We ran WC on NbWAu₈ (P4/m) (remark: doubtful: it includes the strain energy of another functional's geometry) and found that its heat of formation is 0.2 eV atom⁻¹.
We ran DFT (PBEsol) on AgCu₂GaTe₄ (Fmm2) and found that its calculated energy gap is 0.0 eV.
We ran rev-vdW-DF2 on HfZr₂S₆ (P3̄1m) and found that its elastic constant C33 is 40.20 GPa, its elastic constant C44 is 11.21 GPa and its Poisson's ratio νH in the Hill approximation is 0.215.
We ran HSE06 hybrid DFT on Ca₂Ag₂Ni₇Au (Pm) and found that its heat of formation is 0.0 eV atom⁻¹.
We ran rVV10 on TaPt3Se8 (C2/m) (+1.6% uniaxial strain along [001]) and found that its atomic volume is 23 Å^3/atom.
We ran HSE06 hybrid DFT on MgCd₂Hg₂S₅ (R3m) (at p = 6 GPa) and found that its calculated Eg^dir is 1.587 eV.
We ran HSE06 hybrid DFT on La₄Zn₂Mg (R3̄m) (remark: without LO-TO splitting) and found that its ω_max(Γ) is 204 cm^-1.
When HfTi3Si2C6 (P3m1) is calculated with DFT (PBEsol), the atomic volume is 12 Å^3/atom.
When FePd2Ni (P2/m) (at 4 GPa) is calculated with DFT (PBEsol), the a-axis lattice constant is 4.476 Å, the b-axis length is 2.659 Å, the unit-cell parameter c is 4.589 Å, the calculated density is 10.61 g cm⁻³, the mean nearest-neighbour distance is 2.593 Å and the distance from palladium to the closest atom in its first coordination shell is 2.593 Å.
We ran SevenNet-l3i5 (machine-learned potential) on beta-dichromium nitride (P3̄1m) (at p = 12 GPa) and found that its atomic volume is 9 Å^3/atom. Experimentally, Cr2N (P-31m) at ambient pressure has a volume of 9.97 Å³/atom (diffraction).
When RbZnP (P6̄m2) is calculated with DFT-LDA, the CBM effective mass is 0.15 m_0.
We ran mBEEF on YbHg₂P₂ (P3̄m1) and found that its atomic volume is 22 Å^3/atom.
We ran PBEsol+DMFT on FeRh₂S₄ (P1̄) (uniaxial [001] strain of +2%) and found that its largest local d moment surviving at long times in the paramagnet is 0.901 Bohr magnetons, its maximum equal-time d-shell moment is 1.782 Bohr magnetons and its quasiparticle mass enhancement is 2.128.
When cubic perovskite SrFeO3 (Pm-3m) (+2% biaxial strain in the (001) plane, other dimensions held) is calculated with HLE17, the net magnetization is 0.8 μ_B/atom. When unstrained SrFeO3 (Pm-3m) is measured, the saturation moment per atom is 0.7 μB (in a saturating field, 4 K, pulsed-field magnetization along [111]).
When Sr₂HfZrF₁₂ (C222) is calculated with HSE06 hybrid DFT, the heat of formation is -4.1 eV atom⁻¹.
We ran HSE06 hybrid DFT on V₂Cu (P3̄m1) and found that its electronic DOS in a window of about ±0.2 eV centered on the Fermi energy is 0.619 states/eV per atom.